{"compound": "LaNiSb", "space_group": "P63/mmc", "system": "compare: mixture", "method": "GGA-PBEsol", "V0 (PBEsol) [Å^3/atom]": 22.95, "formation energy calculated with the PBEsol functional [eV per atom]": -0.882}
{"compound": "TaBe2B2", "space_group": "I4/mmm", "system": "compare: mixture", "method": "GGA-PBEsol", "V0 (PBEsol) [Å^3/atom]": 8.50, "formation energy calculated with the PBEsol functional [eV per atom]": -0.436}
{"compound": "AlAsO4", "space_group": "I41md", "system": "compare: structure", "method": "GGA-PBEsol", "V0 (PBEsol) [Å^3/atom]": 9.06, "formation energy calculated with the PBEsol functional [eV per atom]": -2.041, "experimental value": "AlAsO4 (P3121): volume = 13.66 Å³/atom (diffraction), formation enthalpy = -1431.1 kJ/mol (298.15 K)"}
{"compound": "CsCl-type CaPd", "system": "compare: structure", "method": "GGA-PBEsol", "V0 (PBEsol) [Å^3/atom]": 20.85, "formation energy calculated with the PBEsol functional [eV per atom]": -0.616}
{"compound": "Th5SbTe4", "space_group": "I4/m", "system": "compare: mixture", "method": "GGA-PBEsol", "V0 (PBEsol) [Å^3/atom]": 30.52, "formation energy calculated with the PBEsol functional [eV per atom]": -1.014}